| Crystal | Symmetry | experiment | Method | Shear modulus G [GPa] | Modulus of elasticity [GPa] | Poisson ratio (ν) | Volumetric mass density [g/cm³] | B [GPa] | A^U |
|---|---|---|---|---|---|---|---|---|---|
| rhombohedral Rh3 Sc1 Si7 | R-3c, no. 167 | density 5.706 g/cm³ (from lattice constants, X-ray diffraction) | DFT (r2SCAN) | 105 | 262 | 0.25 | 5.69 | 173 | 0.02 |
| tetragonal Al2 Cu2 Y1 | I4/mmm, no. 139 | - | DFT (r2SCAN) | 49.8 | 129 | 0.29 | 5.25 | 103 | 0.40 |
| cubic Bi2 C1 Sc6 | Fm-3m, no. 225 | - | DFT (r2SCAN) | 32.9 | 86.1 | 0.31 | 6.08 | 74.7 | 2.0 |
| orthorhombic CaBi2Ta2O9 (calcium bismuth tantalate) | Cmc2_1, no. 36 | - | DFT (r2SCAN) | 67.3 | 159 | 0.18 | 8.55 | 81.3 | 0.24 |
| MnFe3Al4 | P4/mmm | - | DFT (r2SCAN) | 71.5 | 181 | 0.27 | 5.26 | 130 | 3.3 |
| trigonal Ba1 F6 Mn1 Zn1 | P312, no. 149 | - | r2SCAN+U | 19.8 | 53.8 | 0.36 | 4.26 | 61.8 | 1.7 |
| triclinic Cu1 Ir1 Mg2 O6 | P1, no. 1 | - | DFT (r2SCAN) | 68.8 | 180 | 0.30 | 6.47 | 146 | 0.57 |
| liebenbergite (nickel orthosilicate) | - | shear modulus 80 GPa (olivine, single crystal, 298 K, isotropic average), Poisson's ratio 0.29 (olivine, single crystal, 298 K, Hill average of single-crystal constants, Brillouin scattering), density 4.914 g/cm³ (olivine, X-ray density), bulk modulus 163 GPa (olivine, single crystal, 300 K, high-pressure single-crystal XRD) | r2SCAN+U | 80.7 | 208 | 0.29 | 4.89 | 160 | 0.13 |